First-principles data

| Compound | Space group | System | experimental value | Functional | Remark | Result |
|---|---|---|---|---|---|---|
| ordered Mg1.5Zn0.5SnO3 | Pm, no. 6 | neutral oxygen-site vacancy (next to 4 Mg), 24-site supercell | - | r2SCAN+D3(BJ) | - | calculated largest gap near E_F 1.132 eV; calculated energy gap between occupied and unoccupied states 1.132 eV |
| KSnH | P-1, no. 2 | substitutional arsenic on the tin site, 1/12 substitution | - | DFT-HSE06 | - | calculated largest gap near E_F 0.479 eV; calculated energy gap between occupied and unoccupied states 0.000 eV |
| HgZn2S3 | R3 | neutral Hg vacancy (site 2 of 2), 24-atom cell | - | DFT-HSE06 | - | calculated largest gap near E_F 1.879 eV; calculated energy gap between occupied and unoccupied states 0.000 eV |
| CaGa2As2 | P63/mmc, no. 194 | substitutional bismuth on the arsenic site, with 25% bismuth | - | DFT-HSE06 | doubtful: the k-mesh, or the interpolation on it, may be too coarse | calculated largest gap near E_F 0.208 eV; calculated energy gap between occupied and unoccupied states 0.208 eV |
| InGa7P2As6 | Cmm2 | neutral In-on-Ga antisite (site 1 of 5), 32-atom cell | - | DSH | - | calculated largest gap near E_F 1.633 eV; calculated energy gap between occupied and unoccupied states 1.633 eV |
| α-GeTe | R3m, no. 160 | substitutional indium on the germanium site, 1/27 substitution | undoped GeTe (R3m): optical gap = 0.8 eV (crystalline, approximate absorption edge, probably Burstein-shifted above the true gap) | DFT-HSE06 | doubtful | calculated largest gap near E_F 0.444 eV; calculated energy gap between occupied and unoccupied states 0.000 eV |
| BaCu2O2 | I41/amd | Au substituting for Cu, 1 in 12 | - | HISS | - | calculated largest gap near E_F 3.090 eV; calculated energy gap between occupied and unoccupied states 3.090 eV |
| K2PbZrSe4 | P2/m | neutral Se interstitial, 32-atom cell | - | DFT-HSE06 | - | calculated largest gap near E_F 1.342 eV; calculated energy gap between occupied and unoccupied states 1.342 eV |
| geikielite (MgTiO3) | R-3, no. 148 | substitutional copper on the titanium site, 1/14 substitution | undoped MgTiO3 (R-3): band gap = 3.7 eV (298 K) | DFT-HSE06 | - | calculated largest gap near E_F 2.238 eV; calculated energy gap between occupied and unoccupied states 1.114 eV; total spin moment per cell 1 μB; largest local spin magnetic moment μ_spin 0.505 μB |
| ordered LiCdP0.5Sb0.5 | R3m, no. 160 | neutral lithium-on-cadmium antisite (next to 6 Li, 3 P and 1 Sb), 24-site supercell | - | r2SCAN+D4 | - | calculated largest gap near E_F 0.493 eV; calculated energy gap between occupied and unoccupied states 0.000 eV |
| CuHg2BS4 | I-4, no. 82 | - | - | HISS+SOC | - | calculated largest gap near E_F 1.927 eV; calculated energy gap between occupied and unoccupied states 1.927 eV |
| Cs4SSe | R-3m | N substituting for S, 1 in 4 | - | HISS | - | calculated largest gap near E_F 1.914 eV; calculated energy gap between occupied and unoccupied states 1.914 eV; total spin moment per cell 1 μB; largest local spin magnetic moment μ_spin 0.976 μB |
| GdVO4 | I41/amd, no. 141 | - | - | B3LYP | - | calculated largest gap near E_F 4.761 eV; calculated energy gap between occupied and unoccupied states 4.761 eV; largest local spin magnetic moment μ_spin 6.942 μB |
| SrPb2O2Cl2 | C2/m, no. 12 | neutral strontium-site vacancy, 28-site supercell | - | r2SCAN+rVV10 | - | calculated largest gap near E_F 2.723 eV; calculated energy gap between occupied and unoccupied states 0.165 eV |
| Ga4Al2PAs5 | R3, no. 146 | substitutional bismuth on the arsenic site (site 2 of 3), 1/20 substitution | - | r2SCAN+D4 | - | calculated largest gap near E_F 1.262 eV; calculated energy gap between occupied and unoccupied states 1.262 eV |
| Mg2Hg3Zn2Te7 | P1 | Ga substituting for Zn (site 1 of 2), 1 in 4 | - | AM05 | - | calculated largest gap near E_F 0.244 eV; calculated energy gap between occupied and unoccupied states 0.000 eV |
| PbReF6 | R-3, no. 148 | - | - | DD-r2SCANH | - | calculated largest gap near E_F 6.145 eV; calculated energy gap between occupied and unoccupied states 6.145 eV; largest local spin magnetic moment μ_spin 1.861 μB |
| ordered TiPtGe0.6Si0.4 | Imm2, no. 44 | neutral platinum-on-silicon antisite, 30-site supercell | - | DFT-HSE06 | doubtful: the moment doesn't fit the electron count, so bands are partly filled on this k-mesh | calculated largest gap near E_F 0.845 eV; calculated energy gap between occupied and unoccupied states 0.000 eV; total spin moment per cell 1 μB; largest local spin magnetic moment μ_spin 0.195 μB |
| Cs2CaCd2O4 | C2/m | Se substituting for O (6-fold site), 1 in 12 | - | DFT-PBEsol | - | calculated largest gap near E_F 1.314 eV; calculated energy gap between occupied and unoccupied states 1.314 eV |
| RbCuCl3 | C2/c | neutral Li interstitial, 40-atom cell | - | DFT-HSE06 | - | calculated largest gap near E_F 2.572 eV; calculated energy gap between occupied and unoccupied states 0.646 eV; total spin moment per cell 7 μB; largest local spin magnetic moment μ_spin 0.657 μB |
| Na3PoF | Pm-3m | - | - | optB86b-vdW | - | calculated largest gap near E_F 1.449 eV; calculated energy gap between occupied and unoccupied states 1.449 eV |
| Pd2S3 | Pmmn, no. 59 | - | - | HSE06+D3(BJ) | - | calculated largest gap near E_F 1.074 eV; calculated energy gap between occupied and unoccupied states 1.074 eV |
| Y2CoS2Te2O14 | P-1 | - | - | DFT-r2SCAN | - | calculated largest gap near E_F 1.754 eV; calculated energy gap between occupied and unoccupied states 1.754 eV |
| LTO La2NiO4 | - | - | optical gap = 4.0 eV (for charge-transfer excitations, at an unstated temperature), ordered moment = 1.7 μB (for Ni, roughly, by neutron diffraction) | DFT-HSE06 | - | calculated largest gap near E_F 2.395 eV; calculated energy gap between occupied and unoccupied states 2.395 eV; largest local spin magnetic moment μ_spin 1.725 μB |